According to PBE, Ta2NbSbO10 in Pm (+2% uniaxial strain along [100]) has a cell volume per atom of 14.4 Å3/atom.

According to rev-vdW-DF2, Mo3ReS4Te4 in Pm (+0.8% biaxial strain in the (001) plane) has a cell volume per atom of 21.5 Å3/atom.

At the PBE+D3(BJ) level, monoclinic LiO₈ in C2/m, no. 12 (ε_biax = -1% in the (001) plane) shows a cell volume per atom of 10.3 Å3/atom.

In the lab, unstrained Si3N4 (P63/m) shows a volume of 10.39 Å³/atom (200 K, diffraction). According to PBEsol, β-Si3N4 in P63/m (-0.5% biaxial strain in the (10-10) plane) has a cell volume per atom of 10.5 Å3/atom.

At the PBE level, monoclinic CuGaSiO₄ in Cc, no. 9 (ε_biax = +1% in the (001) plane) shows a cell volume per atom of 12.0 Å3/atom.

At the PBEsol level, KLaTi2O6 in Amm2 (at 4 GPa) shows a cell volume per atom of 11.5 Å3/atom.

Experiment gives Ba2MgWO6 (Fm-3m) a volume of 13.35 Å³/atom (diffraction). At the CHGNet 0.3.0 (machine-learned potential) level, double perovskite barium magnesium tungstate shows a cell volume per atom of 13.9 Å3/atom.

According to rev-vdW-DF2, orthorhombic WSeTe in Amm2, no. 38 has a cell volume per atom of 22.9 Å3/atom.